At the r2SCAN level, Sc3HfCo4 (space group Pmmm) shows a lattice constant a of 3.139 Å, a lattice constant b of 4.446 Å and a lattice constant c of 8.903 Å.
At the r²SCAN+D3(BJ) level, a Sb atom occupying a Te lattice site in 1T-hafnium ditelluride (space group P-3m1, trigonal) (1 in every 18 substituted) shows a lattice constant a of 3.965 Å, a lattice constant c of 6.691 Å, a mean distance from the doped site to its 3 nearest neighbours of 2.856 Å and a change in volume per atom of -1.452 %.
At the HSE06 level, an O atom occupying a F lattice site (next to 8 F, 1 La, 1 Na and 2 Sr) in NaSrLaF6 (space group P3, trigonal) (16.7% O substitution) shows a lattice constant a of 6.304 Å, a lattice constant c of 3.859 Å, a mean distance from the doped site to its 12 nearest neighbours of 2.812 Å and a change in volume per atom of 2.115 %.
At the r2SCAN level, Zn substituting for V in TaVO5 (space group Pnma) (1 in 4) shows a lattice constant a of 12.06 Å, a lattice constant b of 5.571 Å, a lattice constant c of 7.019 Å, a mean distance from the doped site to its 4 nearest neighbours of 1.890 Å and a change in volume per atom of 2.357 %.
According to r2SCAN, a P atom occupying an O lattice site in CdPbO3 (space group R-3, rhombohedral) (1 in every 18 substituted) has a lattice constant a of 5.727 Å, a lattice constant c of 15.38 Å, a mean distance from the doped site to its 4 nearest neighbours of 2.629 Å and a change in volume per atom of 4.325 %.
At the r2SCAN level, an Ag atom occupying a Zn lattice site in ScHfZnIn (space group P4mm, tetragonal) (1 in every 8 substituted) shows a lattice constant a of 3.165 Å, a lattice constant c of 7.974 Å, a mean distance from the doped site to its 12 nearest neighbours of 2.998 Å and a change in volume per atom of 0.587 %.
According to PBEsol, a (0001) film of Cr2Mn (about 12 Å thick ({111} on the underlying cubic axes)) has a lattice constant a of 3.935 Å, a mean distance to the nearest neighbour of 2.311 Å and a height between the outermost atoms of 10.89 Å.
At the PBEsol level, Sc substituting for Nb in Nb3Ir (space group Pm-3n) (1 in 24) shows a lattice constant a of 5.117 Å, a mean distance from the doped site to its 14 nearest neighbours of 2.986 Å and a change in volume per atom of 0.280 %.
According to r2SCAN, Ga substituting for Al in AgAlO2 (space group Pna21) (1 in 8) has a lattice constant a of 5.408 Å, a lattice constant b of 6.988 Å, a lattice constant c of 5.434 Å, a mean distance from the doped site to its 4 nearest neighbours of 1.835 Å and a change in volume per atom of 0.821 %.
According to r2SCAN, a Ge atom occupying an Al lattice site in Ba2CaAl2As4 (space group P-1, triclinic) (1 in every 8 substituted) has a lattice constant a of 4.198 Å, a lattice constant b of 7.776 Å, a lattice constant c of 8.246 Å, a mean distance from the doped site to its 4 nearest neighbours of 2.574 Å and a change in volume per atom of 0.422 %.
At the r2SCAN level, ScGa (space group Cmcm) shows a lattice constant a of 4.049 Å, a lattice constant b of 10.17 Å, a lattice constant c of 3.868 Å, a density of 4.782 g/cm³, a mean distance to the nearest neighbour of 2.698 Å and a shortest distance between two atoms of 2.535 Å. Experiment gives it a = 4.022, b = 10.205, c = 3.895 Å (diffraction, on the paper's own axes).
According to r2SCAN, an As atom occupying a Ge lattice site (5-fold site) in CaPdPtGe2 (space group Cmme, orthorhombic) (1 in every 12 substituted) has a lattice constant a of 6.088 Å, a lattice constant b of 6.100 Å, a lattice constant c of 10.12 Å, a mean distance from the doped site to its 5 nearest neighbours of 2.546 Å and a change in volume per atom of -0.016 %.
According to r2SCAN, ZnIn2SnP4 (space group I-42m, tetragonal) has a lattice constant a of 5.778 Å and a lattice constant c of 11.57 Å.
According to HSE06, Cs5AgBr4 (space group I4/mmm) has a lattice constant a of 5.250 Å and a lattice constant c of 37.18 Å.
At the r2SCAN level, Mo2RuNi (space group I4/mmm) shows a lattice constant a of 3.802 Å, a lattice constant c of 7.599 Å, a density of 10.63 g/cm³, a mean distance to the nearest neighbour of 2.688 Å and a shortest distance between two atoms of 2.688 Å.
According to PBEsol, a Zn atom occupying a Pt lattice site in L12-ordered Fe3Pt (11.1% Zn substitution) has a lattice constant a of 3.663 Å, a mean distance from the doped site to its 12 nearest neighbours of 2.556 Å and a change in volume per atom of -0.809 %.
According to HSE06, Hg3STe2 (space group C2, monoclinic) has a lattice constant a of 7.830 Å, a lattice constant b of 4.838 Å, a lattice constant c of 10.16 Å and a β of the conventional cell of 94.09 °.
At the PBEsol level, a Ni atom occupying a Cu lattice site (site 3 of 5) in Ru2Co5Cu5 (space group P3m1, trigonal) (6.67% Ni substitution) shows a lattice constant a of 2.542 Å, a lattice constant c of 24.41 Å, a mean distance from the doped site to its 12 nearest neighbours of 2.524 Å and a change in volume per atom of -0.193 %.
At the r2SCAN level, a Zn atom occupying an Al lattice site (next to 6 Al, 2 Co, 2 Ir and 4 Ni) in IrCoNi4Al6 (space group Fmm2, orthorhombic) (1 in every 12 substituted) shows a lattice constant a of 5.686 Å, a lattice constant b of 5.685 Å, a lattice constant c of 17.83 Å, a mean distance from the doped site to its 14 nearest neighbours of 2.683 Å and a change in volume per atom of -0.033 %.
At the HSE06 level, TlCl (thallium chloride) (space group Fm-3m, cubic) shows a lattice constant a of 6.512 Å, a density of 5.768 g/cm³, a mean distance to the nearest neighbour of 3.256 Å and a shortest distance between two atoms of 3.256 Å. Experiment gives it a density of 6.37 g/cm³ (NaCl structure). Experiment gives TlCl (Fm-3m) a = 6.3 Å (film).
At the r2SCAN level, Ni substituting for Pd (next to 2 Bi, 2 Mn and 8 Pd) in MnPd6Bi (space group P4/mmm) (1 in 24) shows a lattice constant a of 3.998 Å, a lattice constant c of 7.973 Å, a mean distance from the doped site to its 12 nearest neighbours of 2.790 Å and a change in volume per atom of -0.656 %.
According to r2SCAN, Mg2SiTe4 (space group I-42m, tetragonal) has a lattice constant a of 6.636 Å and a lattice constant c of 11.04 Å.
At the r2SCAN level, ordered Sn0.125Ge0.25Si0.625 (space group P3m1, trigonal) shows a lattice constant a of 3.964 Å and a lattice constant c of 26.34 Å.
At the r2SCAN level, ZrVMn4 (space group F-43m, cubic) (remark: doubtful) shows a lattice constant a of 6.958 Å.
At the r²SCAN+rVV10 level, a Pb atom occupying an In lattice site in HgInCl (space group I4/mmm, tetragonal) (1 in every 10 substituted) shows a lattice constant a of 4.327 Å, a lattice constant c of 17.63 Å, a mean distance from the doped site to its 9 nearest neighbours of 3.161 Å and a change in volume per atom of 0.039 %.
At the r2SCAN level, Ti3NbC2N2 (space group Cmmm, orthorhombic) shows a lattice constant a of 6.117 Å, a lattice constant b of 8.636 Å and a lattice constant c of 3.062 Å.
According to r2SCAN, InGa2As2Sb (space group I-4m2) has a lattice constant a of 4.212 Å and a lattice constant c of 17.99 Å.
At the r2SCAN level, Au substituting for Si in hexagonal diamond Si (space group P63/mmc) (1 in 48) shows a lattice constant a of 3.818 Å, a lattice constant c of 6.395 Å, a mean distance from the doped site to its 4 nearest neighbours of 2.404 Å and a change in volume per atom of 0.135 %.
According to PBEsol, AgAuTe (space group C2/m, monoclinic) has a lattice constant a of 7.521 Å, a lattice constant b of 6.660 Å, a lattice constant c of 5.637 Å and a β of the conventional cell of 101.0 °.
According to r2SCAN, Sr2Pt2Al3 (space group C2/m, monoclinic) has a lattice constant a of 11.47 Å, a lattice constant b of 4.185 Å, a lattice constant c of 7.550 Å, a density of 6.898 g/cm³, a mean distance to the nearest neighbour of 2.724 Å and a β of the conventional cell of 120.9 °.
According to r2SCAN, Sc3In2AlN6 (space group P-3m1, trigonal) has a lattice constant a of 3.194 Å and a lattice constant c of 15.42 Å.
At the r2SCAN level, a Pt atom occupying an Ag lattice site (site 1 of 2) in Fr2Ag2HfSe4 (space group C2, monoclinic) (1 in every 8 substituted) shows a lattice constant a of 6.304 Å, a lattice constant b of 14.64 Å, a lattice constant c of 6.375 Å, a mean distance from the doped site to its 4 nearest neighbours of 2.558 Å and a change in volume per atom of -0.987 %.